1. Sn2Ge5Si (space group P3m1): DFT-PBEsol a-axis length 4.141 Å, lattice constant c 13.62 Å, density ρ 5.163 g/cm3, mean distance to the closest neighbouring atom 2.498 Å
2. Ga5AlAs6 (space group Cm), biaxial ε∥ = +0.5%, (001) plane: DFT (r2SCAN) CBM effective mass 0.07 m₀
3. Na3CoO3 (space group I-43m): SevenNet-l3i5 (machine-learned potential) V/N 15.7 Å³/atom [measured: Na3CoO3 (P-1): volume 13.78 Å³/atom (diffraction)]
4. CuAu-ordered InGaP2: DFT (LDA) bulk modulus B0 79 GPa
5. W4S5Se3 (space group Cm): PBE+D3(BJ) average of the 6 shortest interatomic distances from the W site 2.456 Å
6. Ru2P (space group P-62m): DFT-PBE (remark: doubtful: it includes the strain energy of another functional's geometry) formation energy -0.33 eV atom⁻¹
7. In2Ga3AlP6 (space group P3m1): DFT-PBEsol formation energy -0.33 eV atom⁻¹
8. paraelectric LiNbO3 (space group R-3c), at 4 GPa: HSE06@PBE calculated energy gap 4.60 eV [measured: LiNbO3 (R3c) at ambient pressure: band gap 3.76 eV (powder, diffuse reflectance)]
9. Rb4Pd3Ni3S8 (space group C2): r²SCAN+rVV10 V/N 22.9 Å³/atom
10. T2-MgAl2C2, -2.4% (11-20) biaxial strain, out-of-plane dimension fixed: DFT (LDA) energy difference ΔE with respect to the unstrained lattice 14.98 meV atom⁻¹, average in-plane stress (tensile positive) -9.334 GPa
11. Y2SiWO8 (space group I-4): DFT-PBEsol density ρ 6.246 g/cm3, mean distance to the closest neighbouring atom 1.830 Å, a-axis length 5.029 Å, lattice constant c 10.89 Å, average of the 8 shortest interatomic distances from the Y site 2.339 Å
12. hafnium monocarbide (space group P6_3mc): DFT-PBE density ρ 9.931 g/cm3, mean distance to the closest neighbouring atom 2.173 Å, a-axis length 3.599 Å, lattice constant c 22.72 Å, average of the 4 shortest interatomic distances from the Hf site 2.180 Å [measured: HfC (cubic, Fm-3m): density 12.76 g/cm³ (theoretical density)]
13. L10 NiZn, biaxial ε∥ = +1%, (001) plane: DFT (r2SCAN) density of electronic states g(E) within roughly 0.2 eV on either side of the Fermi level 0.291 states/eV per atom, mean carrier speed at the Fermi energy 7.685 10⁵ m/s
14. Ag2LiScCl6 (space group Fm-3m), at 6 GPa: AM05 CBM effective mass 0.32 m₀
15. InAl2 (space group I4/mmm), at 4 GPa: DFT-PBE lowest zone-center optical phonon frequency (negative if imaginary) 66.36 cm^-1
16. GaScAl2O6 (space group Pmma), Pmma site ordering, fraction of unlike pairs = 33%: rSCAN calculated energy gap 3.20 eV
17. yttrium orthoaluminate (space group R-3c): TPSS total-energy difference E − E_I4/mcm -17.05 meV atom⁻¹
18. GdAu4B (space group P6/mmm): PBE+U formation energy -0.17 eV atom⁻¹
19. Fe6Co5Ni (space group Cmmm): PET-OMat-S (machine-learned potential) (remark: without LO-TO splitting) highest optical phonon frequency at Γ 289 cm^-1
20. AuCuSn8 (space group C222), +0.8% [010] uniaxial strain: vdW-DF-cx calculated energy gap 0.00 eV
21. InGaAlAs3 (space group Imm2): hybrid DFT (HSE06) calculated energy gap 1.07 eV
22. lead metasilicate (space group Pm-3m): DFT-PBE calculated smallest direct gap 2.992 eV
23. titanium orthosilicate (space group P2), +0.8% [010] uniaxial strain: DFT-PBEsol maximum first-shell bond length around oxygen 1.814 Å, mean lateral strain ε_lat -0.075 %
24. In2GaAlN4 (space group Cm): GFN1-xTB (tight binding) V/N 14.9 Å³/atom